DFT results

| Compound | Symmetry | Method | Remark | Top optical phonon [cm-1] | observed |
|---|---|---|---|---|---|
| CBrN | I4mm | HSE06+D3 | without LO-TO splitting | 2327 | CBrN (Pmmn): highest zone-centre phonon = 2190 cm⁻¹ (polycrystal, 78 K, Raman) |